DFT (PBE) gives the (10-10) surface of TiPdGe (space group P-62m) (t_film = 18.9 Å) a density of states within about 0.2 eV of the Fermi energy of 0.505 states/eV per atom.

HSE06@PBE gives a two-dimensional crystal of GeP (space group C2/m) (1-layer slab) a calculated minimum direct energy gap of 2.457 eV. When bulk GeP (C2/m) is measured, the band gap is 0.9 eV.

rev-vdW-DF2 predicts that the point defect V_W⁰ (next to 5 S and 1 Se) in NbW3S5Se3 (space group Cm) (supercell size: 24 atoms) (remark: doubtful) has a density of states within about 0.4 eV of the Fermi energy of 0.444 states/eV per atom.

HSE06@PBE predicts that the (100) surface of CsCNS (space group Pnma) (t_film = 12.3 Å) has a calculated minimum direct energy gap of 5.169 eV.

r2SCAN meta-GGA gives ZnCdSn2As2P2 (space group P1) a m_h* (harmonic average over directions) of 0.149 m_0, a VRH shear modulus G of 33.43 GPa, a VRH Young's modulus of 85.33 GPa, a ΔE_mix vs. Cc ZnSnAsP and Cc CdSnAsP of 6.924 meV per atom, a ν_VRH of 0.276 and a polycrystalline longitudinal sound velocity of 4.590 km/s.

r2SCAN+rVV10 predicts that a (010) film of IrNiSi2 (about 12 Å thick (on the ordered crystal's own axes), with Pd for the outermost Ir) has an E_vac − E_F of 4.33 eV.

MACE-MPA-0 (machine-learned potential) predicts that the point defect V_Ag⁰ (next to 8 Ag and 4 In) in Ag6InSn (space group P4/mmm) (32-site supercell, all Δμ = 0 relative to the elemental phases) has a ΔE_f of 0.55 eV.

r2SCAN meta-GGA gives Ta2TiMoC2 (space group P3m1) an a of 3.075 Å and a unit-cell parameter c of 9.708 Å.